DFT results

r2SCAN+rVV10 run on TiNBr (Pca21), gap: HSE06, wavelength: 589, thickness: 500 finished: calculated Kane parameter Ep for the transition across the lowest direct bandgap = 0.00 eV
DFT-HSE06 run on AgAuBr2Cl2 (C2/c, No. 15) finished: calculated Eg^dir = 1.74 eV
HSEsol run on BaCuScS3 (P21/m, No. 11) finished: net magnetic moment μ = 0.00 μB per atom
DFT-PBE run on TiNb2 (P4/mmm, No. 123) finished: E_form = 0.05 eV/atom
DFT-r2SCAN run on CsBaBiO4 (I4mm) finished: calculated density = 6.94 g/cm^3, decomposition energy ΔEd (compound minus competing phases) = 10 meV/atom, E_coh = 4.12 eV/atom
DFT-r2SCAN run on LiGd2N2 (P4/nmm, No. 129) finished: bulk elastic modulus = 79 GPa
DFT-r2SCAN run on WOsPt (Pnma, No. 62) finished: E_form = -0.18 eV/atom
DFT-PBE run on Fe2CuBe3 (P63/mmc, No. 194) finished: maximum local moment m_max = 2.17 μB, saturation magnetisation μ_0M_s = 0.84 T, unsigned degree of spin polarisation at EF = 11 %, energetic preference for ferromagnetism over the lowest-lying alternative ordering = 101 meV per magnetic atom
DFT-HSE06 run on Cs2CuF6 (I4/mmm, No. 139) finished: cell volume per atom = 20.7 A^3/atom; vs expt.: Cs2CuF6 (Fm-3m): volume 19.41 Å³/atom (diffraction)
DFT-r2SCAN run on V9Ir3Si4 (Pmm2, No. 25) finished: calculated density = 9.25 g/cm^3, E_coh = 5.76 eV/atom, total DOS at the Fermi energy = 0.572 per eV per atom
r2SCAN+rVV10 run on Rb2SeCl6 (Fm-3m, No. 225) finished: net magnetic moment μ = 0.00 μB per atom
DFT-r2SCAN run on Li3FeO4 (Cmmm, No. 65) finished: cell volume per atom = 8.0 A^3/atom
DFT-r2SCAN run on Cr2VS4 (Cm) finished: E_form = -1.10 eV/atom
PBE0 run on monosodium phosphate (NaH2PO4) (Fdd2, No. 43) finished: calculated band gap Eg = 8.16 eV
DFT-r2SCAN run on Cs2NiSb2 (I4/m, No. 87) finished: cell volume per atom = 49.9 A^3/atom
DFT-r2SCAN run on KMnWF6 (R3, No. 146) finished: magnetization μ_0M (r2SCAN) = 0.16 T
DFT-HSE06 run on CaPdF6 (R-3, No. 148) finished: calculated band gap Eg = 4.49 eV
DFT-r2SCAN run on LuNi2 (Imma, No. 74) finished: calculated density = 10.44 g/cm^3, E_coh = 4.91 eV/atom, total DOS at the Fermi energy = 0.744 per eV per atom
r2SCAN+U run on NiCo(TeO3)2 (P3, No. 143) finished: calculated density = 5.40 g/cm^3
DFT-r2SCAN run on Y2In3Sn3 (Pmmm) finished: net magnetic moment μ = 0.00 μB per atom
DFT-r2SCAN run on Sr2YbSbO6 (P21/c) finished: E_form = -2.85 eV/atom
DFT-HSE06 run on Ba4Hg5O8I2 (P-1) finished: calculated Eg^dir = 3.00 eV
DFT-r2SCAN run on LiAcS2 (P212121, No. 19) finished: E_form = -2.06 eV/atom
optB86b-vdW run on Na2SiBr6 (Fm-3m, No. 225) finished: E_form = -0.97 eV/atom
DFT-r2SCAN run on Ba4CuO5 (Immm, No. 71) finished: cell volume per atom = 18.7 A^3/atom
r2SCAN+rVV10 run on magnesium selenide (MgSe) (I-43m, No. 217) finished: calculated density = 2.62 g/cm^3, decomposition energy ΔEd (compound minus competing phases) = 175 meV/atom, E_coh = 3.56 eV/atom; vs expt.: MgSe (phase not stated): density 4.21 g/cm³, cohesive energy 662 kJ/mol (heats of formation)
r2SCAN+rVV10 run on CaPt2Be (P63/mmc, No. 194) finished: cell volume per atom = 17.6 A^3/atom
DFT-r2SCAN run on Eu2NBr (P63/mmc, No. 194) finished: calculated band gap Eg = 0.00 eV
DFT-r2SCAN run on strontium nitride chloride (Sr2NCl) (R-3m, No. 166) finished: E_form = -1.68 eV/atom
DFT-r2SCAN run on CrZrF6 (I4/mmm, No. 139) finished: net magnetic moment μ = 0.00 μB per atom
DFT-r2SCAN run on sodium orthostannate (Na4SnO4) (P-421c, No. 114) finished: cell volume per atom = 13.7 A^3/atom; vs expt.: Na4SnO4 (P-1): volume 15.05 Å³/atom (293 K, diffraction)
r2SCAN+U+rVV10 run on MnCrI5 (P-1, No. 2) finished: net magnetic moment μ = 1.14 μB per atom